DFT results

compound & symmetry & system & theory & remark & result & experiment \\
\hline
tetragonal Ag1 K2 O2 Rb1 & I4/mmm, tetragonal & - & DFT-HSE06 & - & electron effective mass 0.86 m0 & - \\
orthorhombic B1 Zr1 & Cmcm, orthorhombic & - & DFT-PBEsol & - & bulk modulus 176 GPa & - \\
TiPt2Se6 & P-3m1 & - & GFN1-xTB (tight binding) & doubtful: it relaxed to a cell whose proportions differ from the given one's by over 8% & min. optical phonon freq. at Γ (imag. as negative) -48.08 cm⁻¹ & - \\
Sn2GeS3Se3 & P3m1 & - & r²SCAN+D3(BJ) & without LO-TO splitting & highest-frequency Γ mode without LO–TO splitting 344 cm⁻¹ & - \\
cubic Al1 Ga1 Lu6 N2 & Fm-3m, cubic & - & optB88-vdW & - & volume 19.5 Å³/atom & - \\
orthorhombic Hg1 P2 & Pna21, orthorhombic & uniaxial ε_[001] = +1.5%, ε⊥ = 0 & optB88-vdW & - & strain-induced change in total energy 1.472 meV atom⁻¹; σ_uniaxial (tensile > 0) 1.339 GPa & - \\
trigonal Ba1 Ca1 Cu2 P2 & P-3m1, trigonal & - & DFT-r2SCAN & - & density of states N(E) averaged over approximately EF ± 0.2 eV 0.150 states/eV per atom & - \\
PbI2 & Pnma & - & vdW-DF3-opt1 & - & calculated Eg^dir 2.348 eV & PbI2 (P-3m1): band gap = 2.55 eV \\
tetragonal ordered Hg0.8Zn0.2S & I-4m2, tetragonal & - & Stillinger-Weber (force field) & - & Hill-averaged shear modulus GH 21.80 GPa; Hill-averaged Young's modulus 59.40 GPa; elastic stiffness constant C11 112.2 GPa; elastic stiffness constant C12 47.99 GPa; elastic stiffness constant C13 58.36 GPa; elastic stiffness constant C33 94.93 GPa & - \\
wolframite InTaO4 & P2/c & - & PET-OMat-S (machine-learned potential) & - & min. optical phonon freq. at Γ (imag. as negative) 102.9 cm⁻¹ & - \\
orthorhombic Cd2 In2 S8 Zn3 & F222, orthorhombic & (001) in-plane biaxial strain of -2.4% & r²SCAN+SOC & - & volume 22.7 Å³/atom & - \\
hexagonal Pt5 Sr1 & P6/mmm, hexagonal & (10-10) in-plane biaxial strain of +2.4% & CHGNet 0.3.0 (machine-learned potential) & - & volume 19.7 Å³/atom & unstrained Pt5 Sr1 (P6/mmm): volume = 18.35 Å³/atom (diffraction) \\